Computed values

Q: What does HSE06 give for an ultrathin sheet of platinum disulphide in #164 (2L)?
A: The IP is 6.07 eV.

Experimentally, the (10-10) surface of ZnO (P63mc) has an electron affinity of 4.6 eV ((10-10) face).
Q: What does HSE06@PBE give for the wurtzite zinc monoxide(101̄0) surface in #186 (slab thickness = 5.6 Å)?
A: The conduction band minimum below the vacuum level is 4.32 eV.